Calculated properties

According to an optimally tuned hybrid (PBE-based), K₉SrMo₅TcO₂₄ (P1, #1) has a tuned share of exact exchange at short range of 29.2 % and a spread of the Wannier function that it's tuned on of 2.95 Å². At the r²SCAN level, RbNdTa2O6 (P21/c) shows a density of 8.71 g/cm³, an energy above competing phases of 164 meV/atom and a states at Fermi level of 0.12 per eV per atom. At the r²SCAN level, Ge (I4̄2d, #122) shows a shear modulus of 62 GPa and a Young's modulus of 145 GPa. In the lab, Ge (Fd-3m) shows a shear modulus of 55.3 GPa and a Young's modulus of 138 GPa. At the r²SCAN level, K₆Ag₆BrF₂₃ (Cm, #8) shows a density of 3.77 g/cm³, an energy above competing phases of 28 meV/atom and a cohesive energy of 3.07 eV/atom. At the r²SCAN level, InTa₃N₆ (Amm2, #38) (no spin) shows a density of 9.11 g/cm³ and a cohesive energy of 6.49 eV/atom. According to r²SCAN, Cr₂SiO₄ (Fddd, #70) has a density of 4.27 g/cm³ and a cohesive energy of 5.63 eV/atom. According to r2SCAN+rVV10, Ni₂Cu₃Bi₃ (P3, #143) has a volume of 20 Å³ per atom. According to G0W0 from r2SCAN, NaTi₂Ge₂NOF₁₈ (P2₁, #4) (start: r²SCAN) has a least direct gap by G0W0 from r2SCAN of 8.11 eV and an excess of the least direct gap over the band gap by G0W0 from r2SCAN of 0.01 eV. At the r²SCAN level, InN (P6₃/mmc, #194) shows a density of 7.23 g/cm³ and a cohesive energy of 3.58 eV/atom. Experimentally, InN (wurtzite, P63mc) has a density of 6.88 g/cm³ (300 K) and a cohesive energy of 175 kcal/mol. At the spin-polarised G0W0 from HSE06 (with r2SCAN+U's spin-orbit coupling added) level, CrSeI (Pmmn) (start: HSE06) shows a band gap by G0W0 from HSE06 with spin-orbit coupling of 1.32 eV, a splitting of the conduction edge between the spins by G0W0 from HSE06 with spin-orbit coupling of 1.35 eV and a margin from the conduction edge up to the lowest empty d level by G0W0 from HSE06 with spin-orbit coupling of 0.00 eV. According to r²SCAN, MgNi₃P₂ (C2/m, #12) has a density of 5.83 g/cm³, an energy above competing phases of -1 meV/atom, a cohesive energy of 4.35 eV/atom and a states at Fermi level of 0.43 per eV per atom. According to r²SCAN, Y₂AlGe₂ (Immm, #71) has a formation energy of -0.8 eV per atom.